## SnMgAs2(11-20) surface [R3m, No. 160], 4.3 Å thick
vdW-DF-cx results
calculated smallest direct gap: 1.289 eV

## Sn3SiGe2C6 [Cm, No. 8]
PBE results
calculated smallest direct gap: 1.530 eV

## AlBNP [P3m1], (11-20) surface, 7.9 Å film
PBEsol results
calculated smallest direct gap: 1.695 eV

## Hf3SeS5 [P31m, No. 157]
HSE06 results
calculated smallest direct gap: 2.313 eV
expt.: Hf3SeS5 (alloy, P-3m1): band gap 1.73 eV (300 K, optical absorption edge)